Computed values

Q: What does DFT-r2SCAN give for IrCaSi3 (space group I4mm)?
A: The volume is 17.3 A^3/atom.

Task: estimate the r2SCAN+rVV10 result for AuCs2P (space group Cmcm).
Answer: mass density 6.08 g cm⁻³, decomposition energy ΔE_d (compound minus competing phases) -47 meV/atom and cohesive energy (E_coh) 2.82 eV atom⁻¹

Q: What does DFT-r2SCAN give for PdCaLiGe (space group Pnma)?
A: The net spin moment is 0.00 μ_B/atom.

Q: What does r2SCAN+rVV10 give for MgCa2N (space group R-3m)?
A: The net spin moment is 0.00 μ_B/atom.

Q: What does DFT-r2SCAN give for BiPdBa2S (space group P6_3/mmc)?
A: The net spin moment is 0.00 μ_B/atom.

Q: What does r2SCAN+D4 give for Hg2AsBr (space group Pmma)?
A: The conduction-band density of states effective mass is 0.12 mₑ, the minimum interband spacing to the next-higher band over near-edge electron states is 0.96 eV, the electron effective mass in the lightest direction is 0.06 mₑ, the electron effective mass in the heaviest direction is 0.21 mₑ, the vertical energy gap from the conduction band edge to the next band up is 1.06 eV and the hole DOS mass is 2.03 mₑ.

Task: estimate the DFT-r2SCAN result for SrCsAsO4 (space group Cmcm) (remark: without LO-TO splitting).
Answer: ω_max(Γ) 846 cm^-1

Task: estimate the DFT-r2SCAN result for PdRhLi3 (space group R-3m).
Answer: volume 13.6 A^3/atom

Q: What does DFT-PBEsol give for D022 TaPt3 (space group I4/mmm)?
A: The minimum eigenvalue of the electron-phonon resistivity tensor ρ_e-ph at room temperature is 9.68 μΩ cm, the ratio of the largest to the smallest principal resistivity is 1.47, the phonon contribution to the electrical resistivity at 77 K (Ziman formula) is 2.15 μΩ cm, the phonon-limited (1/ρ)(dρ/dT) at room temperature is 0.35 % per K, the electron momentum relaxation time at room temperature (Drude model) is 19.1 fs and the unscreened plasma energy ħω_p calculated with the PBEsol functional is 4.57 eV.

Task: estimate the DFT-r2SCAN result for boron antimonide (space group F-43m).
Answer: volume 18.1 A^3/atom

Task: estimate the a symmetry test for piezoelectricity result for ordered RbGa0.5Al0.5F3 (space group Fm-3m).
Answer: magnitude of the longitudinal piezoelectric coefficient d_33 along c 0.0 pC/N, maximum thickness-extensional electromechanical coupling k_t² 0.0 %, maximum longitudinal piezoelectric coefficient d_33 0.0 pC/N, maximum longitudinal piezoelectric stress coefficient 0.00 C/m2, max. clamped-film piezoelectric constant e31,f 0.00 C/m2 and largest g_33 over all crystal orientations 0 mV m/N

Q: What does DFT-r2SCAN give for CsO3 (space group C2/m)?
A: The net spin moment is 0.00 μ_B/atom.

Task: estimate the DFT-PBEsol result for CuAc2CsSe3S (space group Cmcm) (element: Cu).
Answer: PBEsol frequency of the softest mode among q = 0 optical phonons and cell-doubling phonons 19 cm^-1

Q: What does DFT-r2SCAN give for ThGe (space group Cmcm)?
A: The net spin moment is 0.00 μ_B/atom.

Q: What does r2SCAN+rVV10 give for AgTlI2 (space group I4/mcm)?
A: The mass density is 7.10 g cm⁻³, the decomposition energy ΔE_d (compound minus competing phases) is -2 meV/atom and the cohesive energy (E_coh) is 2.59 eV atom⁻¹.

Task: estimate the HSE06+D3 result for mercury indium selenide (space group I-4).
Answer: calculated smallest valence-to-conduction band separation at the same k-point 1.47 eV, mass density 6.44 g cm⁻³ and decomposition energy ΔE_d (compound minus competing phases) -35 meV/atom
Experiment gives it a band gap of 1.45 eV and a density of 6.3 g/cm³ (defect chalcopyrite).

Q: What does r2SCAN, from the optical spectrum give for InTlSr (space group P6_3mc) (wavelength: 275, thickness: 10)?
A: The Drude plasma energy ħω_p is 2.01 eV.

Task: estimate the DFT-HSE06 result for TiNd2O2Se3 (space group C2/m) (remark: 4f levels left out).
Answer: calculated smallest valence-to-conduction band separation at the same k-point 0.75 eV

Task: estimate the DFT-r2SCAN result for AlRbTe2 (space group I-42d).
Answer: formation energy -0.94 eV atom⁻¹

Q: What does r2SCAN+rVV10 give for LiSc4Se5 (space group R-3m)?
A: The formation energy is -1.84 eV atom⁻¹.

Task: estimate the r2SCAN+rVV10 result for Li3AgS2 (space group Ibam).
Answer: net spin moment 0.00 μ_B/atom

Task: estimate the DFT-r2SCAN result for AlIr2Ge2 (space group P-3m1).
Answer: volume 15.8 A^3/atom

Task: estimate the r2SCAN+rVV10 result for GaMgF5 (space group C222_1).
Answer: formation energy -3.33 eV atom⁻¹

Q: What does DFT-HSE06 give for wurtzite boron nitride?
A: The calculated band gap E_g is 6.52 eV.
Experimentally, BN (phase not stated) has a band gap of 6.4 eV (300 K, indirect).

Q: What does r2SCAN+rVV10 give for ordered K0.5Li1.5Se (space group P-3m1)?
A: The ε_s is 10.1.

Task: estimate the vdW-DF3-opt2 result for zirconium pyrophosphate (space group R-3).
Answer: volume 15.7 A^3/atom
In the lab, ZrP2O7 (Pbca) shows a volume of 14.01 Å³/atom (diffraction).

Q: What does r2SCAN+rVV10 give for CsIBr2 (space group R-3m)?
A: The mass density is 4.54 g cm⁻³, the decomposition energy ΔE_d (compound minus competing phases) is -45 meV/atom and the cohesive energy (E_coh) is 2.43 eV atom⁻¹.
In experiments on CsIBr2 (phase not stated), the density is 4.25 g/cm³ (orthorhombic).

Q: What does DFT-r2SCAN give for ThHf2B6 (space group P6/mmm)?
A: The ρ(300 K) for 8 nm × 8 nm wire from r2SCAN is 29.7 μΩ cm.

Task: estimate the DFT-PBEsol result for GaNb3HfC3 (space group P3m1).
Answer: mass density 9.08 g cm⁻³ and electronic density of states at the Fermi level N(E_F) 0.08 per eV per atom

Q: What does r2SCAN+rVV10 give for V2O5 (space group Cmm2)?
A: The formation energy is -2.47 eV atom⁻¹.
As measured, V2O5 (Pmmn) has a formation enthalpy of -370.6 kcal/mol (298.15 K).

Task: estimate the optB86b-vdW result for Ge2BrCl3 (space group P3m1).
Answer: mass density 3.40 g cm⁻³ and decomposition energy ΔE_d (compound minus competing phases) 15 meV/atom

Task: estimate the r2SCAN+D4 result for Cd3Se2Br2 (space group Pmc2_1).
Answer: calculated smallest valence-to-conduction band separation at the same k-point 1.69 eV